Computed values

At the r2SCAN level, Mn3Rh4Ge (R-3m) shows a largest site-resolved magnetic moment of 3.80 μ_B, a magnetisation μ_0M of 0.00 T, an abs(P(E_F)) of 0.00 % and an energy by which FM order is favored over the best competing order of -143 meV per magnetic atom.
At the r2SCAN+rVV10 level, NiMo6Te6 (C2/m) shows a G-modulus of 18 GPa and an E of 46 GPa.
At the HSE06 level, Cs2IF (R-3m) shows a computed minimum direct band gap of 4.61 eV.
According to r2SCAN+DMFT at 600 K with a fixed double counting, Mn22SnB6 (Fm-3m) (double counting: fixed, bands: r2scan, kelvin: 600) has a magnetic-ion PDOS normalized to the total DOS at the poorer DMFT gap edge (0 when the gap is absent or determined by a wide band) of 0.00 %.
At the r2SCAN level, Zn2Ga3Ge5 (P-1) shows a magnetic moment of 0.0 μB/atom.
According to r2SCAN, MgSc2S4 (C2/m) has a formation energy per atom of -2.0 eV/atom.
At the r2SCAN+DMFT at 600 K with a fixed double counting level, Ni3SnN (Pm-3m) (double counting: fixed, bands: r2scan, kelvin: 600) shows a magnetic-ion PDOS normalized to the total DOS at the poorer DMFT gap edge (0 when the gap is absent or determined by a wide band) of 0.00 %.
At the r2SCAN+rVV10 level, a (01-1)-oriented CuNb2Br2F12 surface (P-1) shows a surface energy of 0.2 J m⁻².
According to r2SCAN, Mg3FeInN4 (Pbcn) has a mass per unit volume of 4.30 g cm⁻³, an energy above the convex hull of competing phases of 51 meV per atom and an energy of cohesion of 4.01 eV/atom.
At the r2SCAN level, the (010) surface of Lu3MgZrN5 (Cm) shows a surface energy of 1.3 J m⁻².
At the r2SCAN level, SrMn3S4 (P3121) shows a mass per unit volume of 3.42 g cm⁻³ and an energy of cohesion of 4.31 eV/atom.
At the r2SCAN level, SrMnN (Cmcm) shows an energy gain of the most stable altermagnetic configuration over the lowest non-altermagnetic one of -10.0 meV per magnetic atom.
At the PBEsol+DMFT at 600 K with a fixed double counting level, CrMn3Al2B4 (Pmm2) (double counting: fixed, bands: pbesol, kelvin: 600) shows a magnetic-ion PDOS normalized to the total DOS at the poorer DMFT gap edge (0 when the gap is absent or determined by a wide band) of 0.00 %.
At the diffusion Monte Carlo on cohesion (with LDA's fixed nodes, against r2SCAN) level, SiI4 (I-42m) shows a change in cohesive energy on going from DFT to diffusion QMC of 0.09 eV/atom.
According to r2SCAN, Zr3Nb2Ge3 (P6_3/mcm) has a resistivity–mean free path product of 24.2 10⁻¹⁶ Ω m², a product of bulk resistivity and mean free path along the most favourable axis of 17.0 10⁻¹⁶ Ω m², a resistivity–mean free path product along the least favorable axis of 30.7 10⁻¹⁶ Ω m² and a degree of current spin polarization (negative when minority-spin dominated) of 0.00 %.
According to r2SCAN, BaMn2Sb2 (I4/mmm) has a largest site-resolved magnetic moment of 4.15 μ_B, a magnetisation μ_0M of 0.00 T and an energy by which FM order is favored over the best competing order of -307 meV per magnetic atom. Experiment gives it an ordered moment of 3.83 μB (tetragonal ThCr2Si2-type, single crystal, for Mn, 6 K, single-crystal neutron diffraction).